Simulation summary

* cubic rhenium(VI) oxide (space group Pm3̄m, No. 221), -1% uniaxial strain parallel to [001]: DFT-PBE lowest optical phonon at the zone centre (negative if imaginary) 346.2 cm⁻¹
* copper metastannate (space group R3̄, No. 148): DFT (LDA) volume 11 Å³ per atom
* GaIn₃Se₂S₂ (space group R3m, No. 160): r2SCAN+D3(BJ) calculated smallest direct gap 0.899 eV
* Zr₃Pb₂BaO₉ (space group Amm2, No. 38), +1% uniaxial strain parallel to [100]: DFT-PBEsol lattice constant a 12.57 Å, lattice constant b 5.867 Å, lattice constant c 5.954 Å, density 7.333 g/cm³, mean distance to the nearest neighbour 2.145 Å, shortest distance from Pb to its first shell of neighbours 2.355 Å
* BiSbSe2Te (space group R3m): PBE+D3(BJ) bulk modulus 40 GPa; vs experiment: BiSbSe2Te (alloy, R-3m): bulk modulus 46.5 GPa (high-pressure X-ray diffraction)
* ordered Ge₁.₅Si₁.₅N₄ (space group R3, No. 146): LAK calculated smallest direct gap 4.096 eV
* cubic BaZrO3 (space group Pm-3m), +0.8% uniaxial strain along [111]: PET-OMAD-S (machine-learned potential) volume 15 Å³ per atom; vs experiment: unstrained BaZrO3 (Pm-3m): volume 14.73 Å³/atom (diffraction)
* copper monoxide (space group P6₃/mmc, No. 194), under an applied pressure of 1.5 GPa: PBE+D3(BJ) (remark: doubtful) density of states within about 0.4 eV of the Fermi level 0.941 states/eV per atom
* SiC₃ (space group Pmm2, No. 25), under an applied pressure of 8 GPa: DFT (r2SCAN) density of states within about 0.2 eV of the Fermi level 0.062 states/eV per atom
* cadmium monoxide, nanosheet: hybrid DFT (HSE06) (remark: doubtful: the step to a band edge, which was taken from another method's bands, may not hold here) electron affinity 4.2 eV
* Sn₂FeMn₅ (space group Amm2, No. 38), -2% uniaxial strain parallel to [010]: DFT-PBEsol volume 13 Å³ per atom
* PtHfS₄ (space group P2/m, No. 10): GW (G0W0 from PBE) calculated band gap 1.5 eV
* InKClBr (space group Amm2, No. 38): r2SCAN+rVV10 hole mass (harmonic mean over directions) 0.405 m_e
* Sn₂ZrHfS₄Se₄ (space group P3m1, No. 156): rev-vdW-DF2 lattice constant a 3.741 Å, lattice constant c 24.28 Å, density 5.369 g/cm³, mean distance to the nearest neighbour 2.643 Å
* ZnCaO₂ (space group R3m, No. 160): WC calculated smallest direct gap 1.593 eV
* MnFeNi6 (space group P4/mmm), +0.5% biaxial strain in the (100) plane: DFT (LDA) density of states within about 0.2 eV of the Fermi level 0.714 states/eV per atom, spin polarisation near the Fermi level -39.63 %, largest spin moment on one atom 3.434 μB
* HfSeTe (space group P2/m), -1.2% uniaxial strain along [100]: PBE+D3(BJ) volume 26 Å³ per atom
* WZr₂SiO₈ (space group R3m, No. 160), under uniaxial strain of +2.25% in the [0001] direction, other dimensions fixed: DFT-PBEsol (remark: doubtful: the average over energy may be far from the value at the Fermi level itself, and can even change the other way) density of states within about 0.4 eV of the Fermi level 0.345 states/eV per atom
* NiTiSi₂ (space group P4/mmm, No. 123), under uniaxial strain of +3% in the [001] direction, other dimensions fixed: DFT-PBEsol density of states within about 0.2 eV of the Fermi level 0.501 states/eV per atom, energy relative to the unstrained cell 9.196 meV/atom, uniaxial stress, positive in tension 7.887 GPa
* ReNb₃S₈ (space group R3m, No. 160): DFT (LDA) (remark: doubtful: the gap is so narrow that the bands may be crossed or inverted) calculated smallest direct gap 0.108 eV
* VTaAsP (space group Imm2, No. 44): PET-OMat-S (machine-learned potential) bulk modulus 162 GPa
* L10 FeNi (space group P4/mmm, No. 123), under an applied pressure of 6 GPa: EAM (force field) (remark: without LO-TO splitting) highest zone-center phonon 543 cm⁻¹
* ordered Cd₀.₅Hg₀.₅Se (space group P4̄m2, No. 115), (001) in-plane biaxial strain of -4.5%, no out-of-plane cell relaxation: DFT-PBE (remark: doubtful) energy relative to the unstrained cell 41.07 meV/atom
* BiSb₃Te₆, nanosheet, biaxial in-plane strain ε = +1%: PBE+D3(BJ) (remark: doubtful) hole mass (harmonic mean over directions) 0.451 m_e
* Mn₂CaSb₂ (space group P3̄m1, No. 164): DFT-PBEsol largest spin moment on one atom 3.608 μB; vs experiment: ordered moment 3.4 μB (for Mn, neutron diffraction)
* γ′-trinickel aluminide, +1.6% uniaxial strain parallel to [001]: DFT-PBE magnetic moment 0.2 μB per atom; vs experiment: unstrained Ni3Al (Pm-3m): saturation moment per atom 0.0563 μB (magnetization measurement)
* Sr2FeVO6 (space group P4/mmm), at 16 GPa: DFT-PBE calculated band gap 0.0 eV
* Mn2OSeI2 (space group Pmm2): rev-vdW-DF2 formation energy -0.7 eV per atom
* dibismuth tritelluride, nanosheet: DFT (r2SCAN) (remark: without LO-TO splitting) highest zone-center phonon 147 cm⁻¹
* Al₂B₄N₅As (space group Cm, No. 8): PET-MAD-S 1.6 (machine-learned potential) (remark: doubtful: it includes the strain energy of another functional's geometry) formation energy -0.9 eV per atom
* GeSnO4 (space group P-3m1), at 2 GPa: HSE06@PBE calculated smallest direct gap 3.346 eV
* AlGaPAs (space group Pmm2): vdW-DF2 (remark: without LO-TO splitting) highest zone-center phonon 385 cm⁻¹